crystal & space group & theory & r2SCAN gap without the coupling [eV] & lab value \\
\hline
Mg$_2$GeS$_4$ & I$\bar{4}$2m, #121 & r2SCAN meta-GGA & 3.28 & - \\
In$_5$TlS$_6$ & P2$_1$/m, #11 & r2SCAN meta-GGA & 1.27 & - \\
AlSiAsS & P3m1, #156 & r2SCAN meta-GGA & 1.38 & - \\
rhombohedral scandium trifluoride & R$\bar{3}$c, #167 & r2SCAN meta-GGA & 7.06 & - \\
AlTlSe$_2$ & I4/mcm, #140 & r2SCAN meta-GGA & 0.84 & - \\
TiRb$_2$SeS$_2$ & Cmcm, #63 & r2SCAN meta-GGA & 1.38 & - \\
CaHfBr6 & P-31m & r2SCAN meta-GGA & 3.00 & - \\
TaK$_2$FrTe$_4$ & I$\bar{4}$2m, #121 & r2SCAN meta-GGA & 1.50 & - \\
beta-vanadium(V) oxide & P2$_1$/m, #11 & r2SCAN meta-GGA & 1.80 & V2O5 (orthorhombic alpha-V2O5, Pmmn): optical gap = 2.47 eV (powder, UV-Vis absorption) \\
YbCaK$_2$Sb$_2$ & P$\bar{4}$m2, #115 & r2SCAN meta-GGA & 0.21 & - \\
CaSiP2 & C2/c & r2SCAN meta-GGA & 1.22 & - \\
BaTeO3 & P21/c & r2SCAN meta-GGA & 4.29 & band gap = 4.2 eV (powder, diffuse reflectance) \\
CuMg2GaS4 & I-42m & r2SCAN meta-GGA & 2.06 & - \\
YLiCs$_2$At$_6$ & Fm$\bar{3}$m, #225 & r2SCAN meta-GGA & 2.99 & - \\
Ba$_2$SeCl$_2$ & P$\bar{3}$m1, #164 & r2SCAN meta-GGA & 3.74 & - \\
Rb2Cr4O13 & P21/c & r2SCAN meta-GGA & 2.12 & - \\
Bi$_3$SeCl$_7$ & P3m1, #156 & r2SCAN meta-GGA & 2.77 & - \\
hafnium selenite & R3, #146 & r2SCAN meta-GGA & 4.20 & - \\
stannite-type ZnCu$_2$SiTe$_4$ & - & r2SCAN meta-GGA & 0.51 & band gap = 1.47 eV (tetragonal) \\
LiRbCN$_2$ & P2/c, #13 & r2SCAN meta-GGA & 3.88 & - \\
CuPSe$_3$ & P4$_2$/mnm, #136 & r2SCAN meta-GGA & 0.79 & - \\
cubic Ti$_3$Zn$_2$O$_8$ & - & r2SCAN meta-GGA & 3.13 & - \\
Au$_4$Br$_3$Cl & Cmm2, #35 & r2SCAN meta-GGA & 1.83 & - \\
RbHCl & P2$_1$/c, #14 & r2SCAN meta-GGA & 5.99 & - \\
NaRbCsSb & P$\bar{3}$m1, #164 & r2SCAN meta-GGA & 0.85 & - \\
AuBS$_2$ & C2/c, #15 & r2SCAN meta-GGA & 1.64 & - \\
GaCdSbSe & R3m, #160 & r2SCAN meta-GGA & 0.64 & - \\
BaTeF$_6$ & C2/m, #12 & r2SCAN meta-GGA & 4.81 & - \\
Al$_4$SbAs$_3$ & P$\bar{4}$3m, #215 & r2SCAN meta-GGA & 1.10 & - \\
TlCs$_2$PCl$_6$ & Fm$\bar{3}$m, #225 & r2SCAN meta-GGA & 1.10 & - \\
C17H21N & P-1 & r2SCAN meta-GGA & 3.84 & - \\
ZrHgNa$_2$Se$_4$ & P2/m, #10 & r2SCAN meta-GGA & 0.53 & - \\